First-principles data

orthorhombic germanium ditelluride (GeTe2) in Pbcn, no. 60, [100], [001] shear strain component = +4.5%
functional: DFT-LDA
E_strain: 3.986 meV per atom
shear stress σs: 1.024 GPa

tetragonal Mg4RhAu in P4/mmm, no. 123
functional: PET-OMAD-S (machine-learned potential)
formation energy: -0.39 eV/atom

rhombohedral Cu3TaSe3Te in R3m, no. 160
functional: optB88-vdW
cell volume per atom: 24.3 Å^3/atom

alpha-silver gallate in R-3m, no. 166, uniaxial strain ε = -3% along [1-100]
functional: r²SCAN
cell volume per atom: 11.8 Å^3/atom
experiment: unstrained AgGaO2 (Pna21): volume = 13.59 Å³/atom (293 K, diffraction)

tetragonal In2GaAl3P6 in P-4m2, no. 115
functional: AK13
effective mass of electrons: 0.39 mₑ

rhombohedral Cu6SnWSeS7 in R3m, no. 160
functional: r²SCAN
formation energy: -0.49 eV/atom

wurtzite cadmium(II) telluride
functional: GGA-PBEsol
calculated lowest direct bandgap: 0.684 eV
experiment: CdTe (P63mc): band gap = 1.47 eV (film, UV-Vis absorption)

Sr3MgAg2 in P4/mmm
functional: r²SCAN
c-axis resistivity scaling figure of merit (ρ0λ): 14.85 10⁻¹⁶ Ω m²

CaMg2Te3 in Immm
functional: N12-SX
calculated energy band gap: 1.62 eV

hexagonal ordered Mg0.75Zn0.25O in P-6m2, no. 187, P = 1.5 GPa
functional: PET-MAD-S 1.6 (machine-learned potential)
orientation-averaged phonon thermal conductivity at 300 K: 33.95 W/m-K
κph(300 K) perpendicular to the c axis: 29.12 W/m-K
κL,c(300 K): 43.62 W/m-K
Tr(κL)/3 at 300 K with zero isotopic mass variance: 35.69 W/m-K

Ba2Bi2O2S3 in C2/m, -2.25% biaxial strain in the (100) plane, other dimensions held
functional: HSE
calculated lowest direct bandgap: 2.404 eV

triclinic PtTeCl2 in P-1, no. 2
functional: r2SCAN+rVV10
polycrystalline shear modulus in the Voigt-Reuss-Hill approximation: 14.75 GPa
Young's modulus (Voigt–Reuss–Hill average): 37.67 GPa
Hill-averaged Poisson ratio: 0.277

monoclinic Cs2KInI4 in P2/m, no. 10
functional: GGA-PBEsol
remark: without LO-TO splitting
highest-frequency Γ mode without LO–TO splitting: 105 cm-1

MnCo in Pmma, -0.5% biaxial strain in the (001) plane
functional: GGA-PBEsol
remark: without LO-TO splitting
highest-frequency Γ mode without LO–TO splitting: 332 cm-1

MgCeSn in I4/mmm, +2% biaxial strain in the (100) plane
functional: LDA+SOC
net spin moment: 0.28 μB/atom

orthorhombic FePdNi2B2 in Fmm2, no. 42
functional: WC
remark: not the ground state
net spin moment: 0.36 μB/atom

monoclinic ordered In0.5Ga0.5Se in Cm, no. 8
functional: rev-vdW-DF2
cell volume per atom: 25.2 Å^3/atom

monoclinic Sn6S2SeTe3 in C2/m, no. 12, in the unit cell of Pb6S2SeTe3
functional: HSE
calculated lowest direct bandgap: 0.343 eV

2H-zinc monoselenide, (10-10)-plane biaxial strain: -3%
functional: r²SCAN
min. optical phonon freq. at Γ (imag. as negative): 48.99 cm-1
average electronic part of the relative permittivity: 6.297
long-wavelength index of refraction (isotropic average): 2.509
experiment: unstrained ZnSe (F-43m): refractive index = 2.61 (at 600 nm); unstrained ZnSe (cubic, F-43m): electronic permittivity = 5.9

cubic Rh7Co in Fm-3m, no. 225
functional: LDA+SOC
remark: not the ground state
net spin moment: 0.34 μB/atom

Ru2NiCu in R-3m
functional: PET-OMat-S (machine-learned potential)
polycrystalline shear modulus in the Voigt-Reuss-Hill approximation: 103.6 GPa
Young's modulus (Voigt–Reuss–Hill average): 268.4 GPa
c11: 392.4 GPa
c12: 156.1 GPa
c13: 126.5 GPa
c33: 368.2 GPa

orthorhombic TaW2MoAs4 in Pmm2, no. 25
functional: HSE
remark: doubtful: it includes the strain energy of another functional's geometry
formation energy: -0.20 eV/atom

MgHg3S2Se2 in R3m
functional: HSE
calculated energy band gap: 0.46 eV

cubic germanous oxide (GeO) in P213, no. 198
functional: LC-ωPBE
calculated energy band gap: 8.30 eV

monoclinic Si2Se3O in C2, no. 5
functional: PET-MAD-S 1.6 (machine-learned potential)
remark: doubtful: the cell and its end members may not have kept one structure
mixing energy relative to SiO2 and SiSe2 in the I-42d structure: 119.1 meV per atom

trigonal NbMoSSe3 in P3m1, no. 156
functional: r2SCAN-L
average DOS within approximately ±0.2 eV of the Fermi level: 0.477 states/eV per atom

hexagonal LaHBr2 in P63/mmc, no. 194
functional: r2SCAN+D3(BJ)
min. optical phonon freq. at Γ (imag. as negative): 18.08 cm-1

tetragonal BaSiCl4F2 in I4/mmm, no. 139
functional: AM05
formation energy: -2.20 eV/atom

Sc2TiGeN in P4/mmm
functional: PET-OMat-S (machine-learned potential)
formation energy: -1.10 eV/atom

monoclinic ordered Y3Al0.5Ga0.5Se2 in C2/m, no. 12
functional: r²SCAN
cell volume per atom: 24.9 Å^3/atom

orthorhombic PdNiSi2 in Pmm2, no. 25
functional: PET-OMat-S (machine-learned potential)
remark: without LO-TO splitting
highest-frequency Γ mode without LO–TO splitting: 374 cm-1

tetragonal InAl2NAs2 in I-4m2, no. 119
functional: HSE
calculated energy band gap: 0.32 eV